DFT results

We ran PBE on tetragonal LiLa (#123) and found that its mean atomic volume is 29.4 Å^3/atom.
Experiment gives unstrained Ni3Sn2S2 (R-3m) a volume of 16.25 Å³/atom (diffraction). When shandite-type Ni3Sn2S2 (-1.2% [0001] uniaxial strain) is calculated with MACE-MPA-0 (machine-learned potential), the mean atomic volume is 16.4 Å^3/atom.
We ran PBEsol on trigonal BeZnSeTe (#156) ((0001) biaxial strain, ε = -1.5%) and found that its mean atomic volume is 21.6 Å^3/atom.
When cubic perovskite CsCaF3 (Pm-3m) is calculated with PET-OMat-S (machine-learned potential), the mean atomic volume is 19.2 Å^3/atom.
As measured, Li (Im-3m) has a volume of 21.05 Å³/atom (20 K, diffraction). We ran PBEsol on Li (Im-3m) and found that its mean atomic volume is 20.1 Å^3/atom.
In the lab, unstrained HfPtSi (Pnma) shows a volume of 15.91 Å³/atom (diffraction). When cubic HfPtSi (#216) ((001) biaxial strain, ε = +2.4%) is calculated with vdW-DF-C09, the mean atomic volume is 18.9 Å^3/atom.
Measurements on unstrained CaO (Fm-3m) find a volume of 13.94 Å³/atom (298 K, diffraction). We ran PBE on rock-salt CaO (Fm-3m) (-1.6% uniaxial strain along [111]) and found that its mean atomic volume is 14.0 Å^3/atom.
Measurements on unstrained CdSe (P63mc) find a volume of 28.05 Å³/atom (diffraction). When zinc-blende cadmium selenide ((001) biaxial strain, ε = +1.6%) is calculated with PET-MAD-S 1.6 (machine-learned potential), the mean atomic volume is 29.1 Å^3/atom.
When RbO3I (Pm-3m) is measured, the volume is 18.47 Å³/atom (diffraction). When rhombohedral RbO3I (#160) is calculated with PBEsol, the mean atomic volume is 17.9 Å^3/atom.
Experimentally, KF (Fm-3m) has a volume of 19.11 Å³/atom (diffraction). When cubic KF (potassium fluoride) (#225) is calculated with PBEsol, the mean atomic volume is 18.7 Å^3/atom.
We ran PBEsol on half-Heusler MgCuBi (#216) and found that its mean atomic volume is 21.2 Å^3/atom.
When tetragonal B2NAs (#115) (-1.5% [110] uniaxial strain) is calculated with PBEsol, the mean atomic volume is 9.4 Å^3/atom.
We ran r2SCAN on TiNbC (R3m) and found that its mean atomic volume is 13.7 Å^3/atom.
We ran PBE on orthorhombic TaNbCN (#25) and found that its mean atomic volume is 11.3 Å^3/atom.
When BeZn2S2Se (P3m1) (-1.5% biaxial strain in the (0001) plane) is calculated with PBEsol+U, the mean atomic volume is 18.3 Å^3/atom.
Experimentally, CsO (Immm) has a volume of 26.11 Å³/atom (diffraction). We ran PET-OMAD-S (machine-learned potential) on hexagonal CsO (cesium peroxide) (#194) and found that its mean atomic volume is 24.2 Å^3/atom.